First-principles data

Formula	Symmetry	Case	Method	Remark	Result	experimental value
iron(II) oxide	I4/mmm, #139	-	G₀W₀@HSE06	-	spin-conserving Eg^dir (G0W0/HSE06) 2.82 eV; energy separation between spin-up and spin-down conduction band minima from one-shot GW on HSE06 0.00 eV; Eg (G0W0/HSE06) 2.41 eV; valence band edge spin splitting (HSE06+G0W0) 0.00 eV	-
PdAgKO2	Cmcm, #63	-	HSE06	-	volume 16 Å^3/atom	-
TaOsLi4O7	P1, #1	-	r2SCAN	-	formation energy -2.2 eV/atom	-
Ag2PdBr6	C2/m	start: HSE06	GW (G₀W₀@HSE06)	-	calculated Eg 0.8 eV	-
FeO3F2	P6_3/mmc, #194	-	r2SCAN	-	calculated density 2.70 g/cc; cohesive energy 3.01 eV/atom	-
anorpiment (As2S3)	P-1	-	r2SCAN+D4	-	energy per unit area required to peel a layer from the bulk 15.7 meV/Å^2	-
PbFCl-type NdSF	-	-	PBE	4f levels left out	calculated minimum direct band gap 1.24 eV	smallest direct gap = 2.68 eV (optical)
HgBaBO3	C2/m, #12	-	r2SCAN	-	calculated density 6.03 g/cc; signed distance to the hull of all other phases (positive above) 30 meV atom⁻¹; cohesive energy 5.14 eV/atom	-